CoNi3 (R-3m, #166) | DFT (r2SCAN) | computed E_gap 0.0 eV
ZrNb2N (P4/nmm, #129), (100) surface, 6.6 Å thick layer | DFT (r2SCAN) | workfunction 3.4 eV
MgHfNi (P-62m, #189) | AM05 (remark: doubtful: it includes the strain energy of another functional's geometry) | E_form -0.1 eV atom⁻¹
Ti3In, (10-10)-cut slab, ~10 Å thick, outermost In replaced by Al | DFT (PBEsol) | workfunction 4.3 eV
cubic zirconium pyrovanadate (Pa-3, #205), Zr-site Fe (Fe(Zr)), 1-in-4 replacement | r²SCAN+rVV10 | total spin moment per cell 4 μ_B | largest on-site spin moment 3.221 μ_B
Ba2Ag (P-3m1, #164) | SevenNet-l3i5 (machine-learned potential) | bulk modulus 43 GPa
W2MoGe3Si3 (Fmm2) | DFT (r2SCAN) | DOS within ~0.4 eV of EF 0.158 states/eV per atom
NbWMo14 (P4/mmm, #123) | DFT (PBEsol) | DOS within ~0.4 eV of EF 0.599 states/eV per atom
PtNi5Al6 (Cmmm, #65), (010) surface, 6.2 Å thick layer | DFT (r2SCAN) | surface energy γ 1.8 J m-2
Y4PoTe3 (Pm-3m, #221) | rev-vdW-DF2 | DOS within ~0.4 eV of EF 0.569 states/eV per atom | G_Hill 20.37 GPa | isotropic Young's modulus in the Voigt–Reuss–Hill (VRH) scheme 55.20 GPa | highest Γ-point phonon frequency of the simulation cell 167.3 1/cm | Poisson's ratio νH in the Hill approximation 0.355
RbSrCl3 (P4/mbm, #127) | PBEsol+D3(BJ) | G_Hill 9.21 GPa | isotropic Young's modulus in the Voigt–Reuss–Hill (VRH) scheme 24.86 GPa | C11 33.72 GPa | C12 28.04 GPa | C13 13.57 GPa | C33 74.93 GPa
yttrium monoaluminate (YAlO3), (010)-cut slab, ~11 Å thick, indexed on the ordered crystal's axes, outermost O replaced by S | hybrid DFT (HSE06) | computed E_gap 3.1 eV
TaCuGe (Pnma, #62), (001) surface, 3.7 Å thick layer | DFT (PBEsol) | DOS within ~0.2 eV of EF 0.694 states/eV per atom
RuSi4P4 (P1), Te substituting for P (site 4 of 4), 1 in 24 | r²SCAN+SOC | computed widest gap in the density of states around EF 1.380 eV | computed HOMO-LUMO gap 0.000 eV; vs expt.: undoped RuSi4P4 (P1): band gap 1.9 eV (powder, diffuse reflectance)
Pt3Ag7, (110)-cut slab, ~9 Å slab cut parallel to {111} of the cubic parent structure, with Hg occupying the outermost Ag sites | hybrid DFT (HSE06) (remark: doubtful) | DOS within ~0.2 eV of EF 0.357 states/eV per atom
monoclinic Ba2BiSbO6, Bi-site Hf (Hf(Bi)), 1-in-4 replacement | DFT (r2SCAN) | lattice parameter along the a axis 10.43 angstrom | cell parameter along the b axis 6.023 angstrom | cell length c 6.056 angstrom | mean dopant–neighbour distance over the 6 closest atoms 2.113 angstrom | relative change in mean atomic volume -1.224 %
ScBiS3 (P2_1/m, #11), (100) surface, 12.2 Å thick layer | BEEF-vdW (remark: doubtful: it includes the strain energy of another functional's geometry) | surface energy γ 0.6 J m-2
CaNiAgGe (P4/nmm, #129), (100) surface, 9.8 Å thick layer | MS1 (remark: doubtful: it includes the strain energy of another functional's geometry) | surface energy γ 0.7 J m-2
GeTiTe3, neutral Te vacancy (V(Te)) in a sheet, 30-atom simulation cell, with respect to the elemental phases | DFT (PBEsol) | energy of formation 1.3 eV
Si2GeN4 (P2_1/m, #11), (010) surface, 7.4 Å thick layer | DFT (PBEsol) | surface energy γ 2.6 J m-2
MgYPt2 (P4/mmm, #123) | HSE12+SOC (remark: doubtful) | mean Fermi velocity ⟨vF⟩ 10.49 10⁵ m/s
V3Al2C (P4_132, #213), C-site B (B(C)), doped with 12.5% boron | DFT (PBEsol) | DOS within ~0.4 eV of EF 0.533 states/eV per atom
Ti7Cr6 (R-3m, #166) | PET-OMat-S (machine-learned potential) (remark: without LO-TO splitting) | ω_max(Γ) 357 1/cm
YZrMo4 (F-43m, #216), Zr-site Nb (Nb(Zr)), 1-in-4 replacement | DFT (PBEsol) | DOS within ~0.4 eV of EF 0.806 states/eV per atom
Pt2AgTe3 (P-3m1, #164), (0001) surface, 10.3 Å thick layer | DFT (r2SCAN) | workfunction 4.7 eV
SnGeSeTe (R3m, #160), neutral Te-on-Sn antisite defect (Te(Sn)), 28-atom simulation cell, with respect to the elemental phases | DFT (r2SCAN) | energy of formation 1.8 eV
Co4Ga3Sn (R-3m, #166), Sn-site Si (Si(Sn)), 1-in-4 replacement | PET-OMat-S (machine-learned potential) | energy of substitution -1.2 eV
ordered In1.5Ga1.5Se4 (R-3m, #166), neutral Ga vacancy (V(Ga)) (6-fold site), 28-atom simulation cell, with respect to the elemental phases | DFT (r2SCAN) | energy of formation -0.4 eV
AcCuTeO6 (P312, #149), (11-20) surface, 5.2 Å thick layer | DFT (PBEsol) | surface energy γ 0.9 J m-2
LaAuGaAl2 (Imm2, #44), (100) surface, 8.6 Å thick layer | DFT (LDA) | workfunction 4.2 eV
bismuth orthoniobate (BiNbO4) (I4_1/a, #88) | rSCAN (remark: doubtful: it includes the strain energy of another functional's geometry) | E_form -2.2 eV atom⁻¹
LuHf2In5 (Cmmm, #65) | r²SCAN+SOC | DOS within ~0.4 eV of EF 0.567 states/eV per atom